DFT results

When ScCl3 [R-3] is calculated with r2SCAN+rVV10, the average volume per atom is 25.6 A^3/atom. Measurements on ScCl3 (R-3) find a volume of 26.11 Å³/atom (293 K, diffraction).
When LiPtSb [F-43m] is calculated with r2SCAN+rVV10, the calculated bandgap is 0.00 eV.
When hexagonal Sr$_{2}$Pd$_{2}$SiP [P$\bar{6}$m2] is calculated with r²SCAN, the enthalpy of formation is -0.91 eV atom⁻¹.
When orthorhombic CsBaI$_{3}$ [Pnma] is calculated with r2SCAN+rVV10, the crystal density is 4.54 g/cc, the E$_{hull}$ (compound itself excluded from the hull) is 25 meV/atom and the cohesive energy (E$_{coh}$) is 3.44 eV atom⁻¹. Experimentally, CsBaI3 (phase not stated) has a density of 4.8 g/cm³ (single crystal, Eu-doped).